Simulation summary

Calculations on Ca₃Cu₂Hg₂P₄ (P-3m1) with PET-OMAD-S (machine-learned potential) yield a ΔH_f of -0.64 eV/atom.
Calculations on MgAu₅Sn (P4/mmm) with BLYP yield a ΔH_f of -0.29 eV/atom.
Calculations on V₅RuGe₂ (P-4m2) with PBEsol yield a ΔH_f of -0.48 eV/atom.
Calculations on KLaZr2O6 (Amm2) with LDA (remark: doubtful: it includes the strain energy of another functional's geometry) yield a ΔH_f of -3.57 eV/atom.
Calculations on Bi₄As₃Se (Pm) with LDA yield a ΔH_f of -0.03 eV/atom.
Calculations on V₃Cr₃Ge₂ (Pmm2) with PET-OMat-S (machine-learned potential) yield a ΔH_f of -0.26 eV/atom.
Calculations on Rh₄Ni₅ (I4/mmm) with PBEsol yield a ΔH_f of 0.05 eV/atom.
Calculations on Mg₄Sn₃ (Immm) with HSE06 yield a ΔH_f of -0.10 eV/atom.
With HSE06, we obtain for CeZnMg (P6₃/mmc) (remark: doubtful: it includes the strain energy of another functional's geometry) a ΔH_f of -0.25 eV/atom.
Calculations on CdGeSe (P3m1) with r²SCAN+rVV10 yield a ΔH_f of -0.05 eV/atom.
Calculations on NiZr₄N₅ (I4/m) with LDA (remark: doubtful: it includes the strain energy of another functional's geometry) yield a ΔH_f of -1.89 eV/atom.
Calculations on In₃Al₃P₅Sb (P3m1) with LDA (remark: doubtful: it includes the strain energy of another functional's geometry) yield a ΔH_f of -0.30 eV/atom.
Calculations on ordered Si₀.₅Ge₀.₅S₂ (P-3m1) with rVV10 yield a ΔH_f of -0.44 eV/atom.
Calculations on Cd₂YPt (Cmcm) with r²SCAN yield a ΔH_f of -0.72 eV/atom.
Calculations on Co4Cu3 (R-3m) with r²SCAN yield a ΔH_f of 0.06 eV/atom.
With PBEsol, we obtain for Cu₃SbTe₄ (I-42m) a ΔH_f of -0.02 eV/atom.
With PET-MAD-S 1.6 (machine-learned potential), we obtain for PbWSSe₃ (Pm) (remark: doubtful: it includes the strain energy of another functional's geometry) a ΔH_f of -0.36 eV/atom.
Calculations on LaAuTe₂ (R-3m) with r²SCAN yield a ΔH_f of -0.92 eV/atom.
Calculations on Pd5CuSn4 (P4/mmm) with SG4 (remark: doubtful: it includes the strain energy of another functional's geometry) yield a ΔH_f of -0.42 eV/atom.
Calculations on B₆PBi₃Sb₂ (P3m1) with GAM yield a ΔH_f of 0.75 eV/atom.
With optPBE-vdW, we obtain for TiAl3-type VPt₃ a ΔH_f of -0.45 eV/atom. Experiment gives it a formation enthalpy of -110 kJ/mol (direct synthesis calorimetry at 1473 K).
With MACE-MPA-0 (machine-learned potential), we obtain for Hf₂Zr₄FeSn₂ (Amm2) (remark: doubtful: it relaxed to a cell whose proportions differ from the given one's by over 8%) a ΔH_f of -0.38 eV/atom.
Calculations on LaSiO (R-3m) with RPA@r²SCAN (remark: doubtful: it includes the strain energy of another functional's geometry) yield a ΔH_f of -2.19 eV/atom.
With HSE06, we obtain for Na₂LaSbTe₃S (Pm) a ΔH_f of -1.13 eV/atom.